P2 W1 in No. 36 by r2SCAN meta-GGA -> a-axis length 3.184 Å, cell length b 11.16 Å, unit-cell edge length c 4.989 Å, calculated density 9.204 g/cm³, average nearest-neighbour interatomic distance 2.263 Å, shortest P–neighbor distance in the first coordination shell 2.152 Å; vs expt.: a = 3.165, b = 11.16, c = 4.973 Å (diffraction, on the paper's own axes), density = 9.17 g/cm³ (MoP2 type)
p-chloranil (C6Cl4O2), +4.5% biaxial strain in the (001) plane by HSE06+D3 -> a-axis length 9.088 Å, cell length b 6.101 Å, unit-cell edge length c 8.449 Å, calculated density 1.830 g/cm³, average nearest-neighbour interatomic distance 1.413 Å, shortest Cl–neighbor distance in the first coordination shell 1.685 Å; vs expt.: C6Cl4O2 (P21/c): a = 8.575, b = 5.69, c = 8.7 Å (single crystal, 100 K, single-crystal X-ray diffraction, on the paper's own axes)
Co1 Cr2 Se4 in No. 12, -1.5% biaxial strain in the (001) plane by DFT (PBEsol) -> a-axis length 12.15 Å, cell length b 3.543 Å, unit-cell edge length c 6.150 Å, calculated density 6.795 g/cm³, average nearest-neighbour interatomic distance 2.418 Å, shortest Se–neighbor distance in the first coordination shell 2.403 Å
Se2 Ti1 in No. 186, -3% biaxial strain in the (0001) plane by r²SCAN+D3(BJ) -> a-axis length 3.430 Å, unit-cell edge length c 12.50 Å, calculated density 5.366 g/cm³, average nearest-neighbour interatomic distance 2.525 Å, shortest Se–neighbor distance in the first coordination shell 2.524 Å, longest Se bond length in the first coordination shell 2.528 Å; vs expt.: unstrained Se2 Ti1 (hexagonal, P-3m1): density = 5.26 g/cm³
S4 Se2 V1 Zr2 in No. 156, at 4 GPa by r²SCAN+D3(BJ) -> a-axis length 3.445 Å, unit-cell edge length c 17.97 Å, calculated density 4.669 g/cm³, average nearest-neighbour interatomic distance 2.529 Å, shortest Zr–neighbor distance in the first coordination shell 2.534 Å, longest Zr bond length in the first coordination shell 2.543 Å
YPd5Se in P4/mmm, -1.5% uniaxial strain along [001] by r2SCAN meta-GGA -> a-axis length 4.148 Å, unit-cell edge length c 7.034 Å, calculated density 9.602 g/cm³, average nearest-neighbour interatomic distance 2.656 Å, shortest Pd–neighbor distance in the first coordination shell 2.562 Å, longest Pd bond length in the first coordination shell 2.933 Å
Al1 Ge1 Hf1 in No. 63, +0.75% biaxial strain in the (001) plane by r2SCAN meta-GGA -> a-axis length 3.871 Å, cell length b 14.55 Å, unit-cell edge length c 3.796 Å, calculated density 8.639 g/cm³, average nearest-neighbour interatomic distance 2.722 Å, shortest Hf–neighbor distance in the first coordination shell 2.728 Å
D023 MnPd3 in No. 139, -4.5% biaxial strain in the (001) plane by r2SCAN meta-GGA -> a-axis length 3.741 Å, unit-cell edge length c 16.55 Å, calculated density 10.73 g/cm³, average nearest-neighbour interatomic distance 2.645 Å, shortest Mn–neighbor distance in the first coordination shell 2.646 Å, longest Mn bond length in the first coordination shell 2.808 Å; vs expt.: unstrained MnPd3 (I4/mmm): a = 3.913, c = 15.496 Å (diffraction)
CoSb2-type IrN2, -0.75% biaxial strain in the (100) plane by HSE06 hybrid DFT -> a-axis length 4.825 Å, cell length b 4.849 Å, unit-cell edge length c 4.821 Å, calculated density 13.61 g/cm³, average nearest-neighbour interatomic distance 1.613 Å, shortest Ir–neighbor distance in the first coordination shell 2.021 Å
Ag2 Cd1 Ge1 S3 Se1 in No. 8 by r2SCAN meta-GGA -> a-axis length 8.085 Å, cell length b 7.960 Å, unit-cell edge length c 7.131 Å, calculated density 5.028 g/cm³, average nearest-neighbour interatomic distance 2.368 Å, interaxial angle β in the conventional cell 124.0 °
Al1 Pd1 Sn1 in No. 99, at 4 GPa by r2SCAN meta-GGA -> a-axis length 3.015 Å, unit-cell edge length c 11.51 Å, calculated density 8.002 g/cm³, average nearest-neighbour interatomic distance 2.766 Å, mean radius of the first coordination shell around the aluminum site 2.896 Å
Ag7 Cu2 Sn3 in No. 156 by DFT (PBEsol) -> a-axis length 3.011 Å, unit-cell edge length c 27.48 Å, calculated density 9.527 g/cm³, average nearest-neighbour interatomic distance 2.787 Å
eta-AuSn4 in No. 68, -1% biaxial strain in the (001) plane by r2SCAN meta-GGA -> a-axis length 6.428 Å, cell length b 11.92 Å, unit-cell edge length c 6.587 Å, calculated density 8.843 g/cm³, average nearest-neighbour interatomic distance 2.883 Å, shortest Sn–neighbor distance in the first coordination shell 2.883 Å; vs expt.: AuSn4 (Ccce): a = 6.547, b = 11.757, c = 6.496 Å (X-ray diffraction, on the paper's own axes); unstrained AuSn4 (η, PtSn4 type, Aea2): density = 9.2 g/cm³
S5 Se2 Te1 Zr4 in No. 156 by r²SCAN+D3(BJ) -> a-axis length 3.633 Å, unit-cell edge length c 25.48 Å, calculated density 4.623 g/cm³, average nearest-neighbour interatomic distance 2.640 Å, shortest Se–neighbor distance in the first coordination shell 2.692 Å, longest Se bond length in the first coordination shell 2.692 Å
Cl6 In1 Tl1 in No. 5, -3.6% biaxial strain in the (001) plane by HSE06+D3 -> a-axis length 6.318 Å, cell length b 10.94 Å, unit-cell edge length c 6.606 Å, calculated density 4.075 g/cm³, average nearest-neighbour interatomic distance 2.524 Å, shortest Cl–neighbor distance in the first coordination shell 2.515 Å
Mo1 Pt1 in No. 51, -1% uniaxial strain along [100] by r2SCAN meta-GGA -> a-axis length 4.431 Å, cell length b 2.734 Å, unit-cell edge length c 4.970 Å, calculated density 16.06 g/cm³, average nearest-neighbour interatomic distance 2.734 Å, shortest Pt–neighbor distance in the first coordination shell 2.734 Å; vs expt.: Mo1 Pt1 (Pmma): a = 4.475, b = 2.729, c = 4.914 Å (on the paper's own axes); unstrained Mo1 Pt1 (phase not stated): density = 15.7 g/cm³ (approximate)